Calculated properties

| crystal | space group | case | experiment | functional | remark | result |
|---|---|---|---|---|---|---|
| MgCoFe2B | P4/mmm | - | - | PET-OMat-S (machine-learned potential) | - | formation energy 0.0 eV per atom |
| K2PdHg2Cl8 | C2/m | - | - | DD-r2SCANH | - | computed Eg^dir 4.572 eV |
| AuTaF6 | R-3 | - | - | r²SCAN | - | computed Eg^dir 2.385 eV |
| V2MoSe6 | P-6m2 | - | - | rev-vdW-DF2 | - | net magnetization 0.2 Bohr magnetons per atom |
| arsenic monoxide | Cmc2_1 | at a pressure of 4.5 GPa | - | r2SCAN+D3(BJ) | - | electronic DOS in a window of about ±0.4 eV centered on the Fermi energy 0.217 states/eV per atom |
| InSnPS6 | R3 | using the BiSnPS6 cell parameters | - | PBEsol | - | computed E_gap 0.6 eV |
| Ga2B2N3Sb | P3m1 | - | - | rMGGAC | - | electronic DOS in a window of about ±0.2 eV centered on the Fermi energy 0.156 states/eV per atom |
| Mn5Ni | Amm2 | - | - | MEAM (force field) | - | G_VRH 43.88 GPa; Young's modulus E in the Hill approximation 119.3 GPa; Poisson's ratio (Voigt–Reuss–Hill average) 0.360; longitudinal sound velocity vl (polycrystalline) 5.155 km/s; isotropic aggregate VS 2.412 km/s; Debye temperature from elastic wave velocities 350.9 K |
| Na3OsS4 | I4/mmm | - | - | r²SCAN | - | formation energy -0.6 eV per atom |
| CaCdO2 | P4/mmm | - | Cd0.5Ca0.5O (alloy, Fm-3m): optical gap = 2.83 eV | HSE06 | - | computed E_gap 1.7 eV |
| NpGa3 | P4/mmm | - | - | LDA | not the ground state | net magnetization 0.0 Bohr magnetons per atom |
| CoAl8 | I4/mmm | - | - | PBEsol | - | electronic DOS in a window of about ±0.2 eV centered on the Fermi energy 0.550 states/eV per atom |